Simulation summary

r2SCAN meta-GGA predicts that triclinic Sc8InGaAl2N12 in P-1, triclinic (-1.5% biaxial strain in the (001) plane) (remark: doubtful) has a one-third of the trace of the high-frequency dielectric tensor of 8.217 and an orientationally averaged refractive index in the long-wavelength limit of 2.867.
r2SCAN meta-GGA gives hexagonal CuFe in P-6m2, hexagonal (-3% biaxial strain in the (10-10) plane) a total magnetic moment per atom of 1.4 μ_B/atom. Measurements on unstrained CuFe (alloy, Fm-3m) find a saturation moment per atom of 1.162 μB (0 K, saturation magnetization).